Simulation summary

r²SCAN+rVV10 run on rhombohedral WSSe (space group R3m) finished: calculated band gap = 1.13 eV; vs measured: WSSe (R3m): optical gap = 1.84 eV (film, 1 layer, photoluminescence band centre)